MgScHf (space group I4mm) was studied in MACE-MPA-0 (machine-learned potential) (remark: without LO-TO splitting), where its highest optical phonon frequency at Γ equals 227 1/cm.
Within r2SCAN, SrLa3Mg4 (space group Cmmm) is found to have an average volume per atom of 32.7 Å³/atom.
Zr2IrNiGe4 (space group Pm) (-1.5% uniaxial strain along [001]) was studied in LDA, where its density of states within about 0.2 eV of the Fermi energy equals 0.364 states/eV per atom.
Within PBEsol, SrPd2Si2 (space group P4/nmm) is found to have a bulk modulus of 108 GPa.
Sr2ScTaO6 (space group P4/mmm) (+0.5% strain applied along the [001] axis) was studied in r2SCAN, where its average lateral strain equals -0.087 %.
Within PET-MAD-S 1.6+D3(BJ) (machine-learned potential), C2H6O6 (space group P2_1/c) (external pressure of 6 GPa) is found to have an average volume per atom of 6.8 Å³/atom. When C2H6O6 (P21/c) at ambient pressure is measured, the volume is 8.74 Å³/atom (100 K, diffraction).
Within PBEsol, HfTa2VC3 (space group R3m) is found to have a heat of formation of -0.59 eV per atom.
Within PET-OMat-S (machine-learned potential), PdAuAg2Sn6 (space group P2) (+0.8% strain applied along the [100] axis) (remark: doubtful: it relaxed to a cell whose proportions differ from the given one's by over 8%) is found to have an energy relative to the unstrained structure of 0.085 meV per atom and a tension-positive uniaxial stress of 0.167 GPa.